Computed values

Task: estimate the PBEsol result for tetragonal AgPt [P4/mmm, #123].
Answer: single-crystal elastic constant C13 158.5 GPa, single-crystal elastic constant C33 229.9 GPa, single-crystal elastic constant C44 60.76 GPa, orientationally averaged unscreened plasma frequency 6.937 eV, ħω_p,ab 7.640 eV and intraband plasma frequency ωp (E ∥ c) 5.258 eV

Experiment gives unstrained Pd (Fm-3m) a volume of 14.75 Å³/atom (diffraction).
Task: estimate the PET-OMat-S (machine-learned potential) result for fcc palladium ((001)-plane biaxial strain: +0.75%).
Answer: atomic volume 15.4 Å³/atom

Task: estimate the PBEsol result for Ga3P2Sb [Imm2].
Answer: D_calc 4.813 g/cm^3, mean nearest-neighbour distance 2.397 Å, a 4.000 Å, b 11.99 Å, unit-cell parameter c 5.653 Å and average distance from the Ga site to its 4 nearest neighbors 2.453 Å

Task: estimate the PET-OMAD-S (machine-learned potential) result for orthorhombic AgCuO [Cmme, #67] (remark: doubtful: the cell and its end members may not have kept one structure).
Answer: alloy formation enthalpy from the Pn-3m parent compounds Cu2O and Ag2O -30.46 meV/atom

Task: estimate the r2SCAN result for Sn2GeSi [P-4m2].
Answer: heat of formation 0.09 eV/atom

Q: What does MACE-MPA-0 (machine-learned potential) give for tetragonal MoSiC2 [P-4m2, #115]?
A: The heat of formation is 0.23 eV/atom.

Experimentally, MgB2 (P6/mmm) has a plasma energy of 6.3 eV (roughly, along c, from the spectral weight below 1.7 eV, at room temperature, by ellipsometry and reflectivity, on a single crystal).
Task: estimate the PBEsol result for AlB2-type MgB2 [P6/mmm] (-1% uniaxial strain along [11-20]).
Answer: density of states N(E) averaged over approximately EF ± 0.2 eV 0.230 states/eV per atom, mean magnitude of the group velocity on the Fermi surface 8.523 10⁵ m/s, orientationally averaged unscreened plasma frequency 7.146 eV, ρ × λ (directional average) 8.892 10⁻¹⁶ Ω m², strain energy 1.161 meV/atom and uniaxial stress σ (positive in tension) -4.188 GPa

Task: estimate the PBEsol result for cubic lithium antimonide (Li3Sb) [Fm-3m, #225] (uniaxial strain ε = -0.75% along [111]).
Answer: longitudinal acoustic velocity (polycrystalline average) 4.553 km/s, aggregate shear-wave velocity VS 2.845 km/s and Debye temperature from elastic constants 363.2 K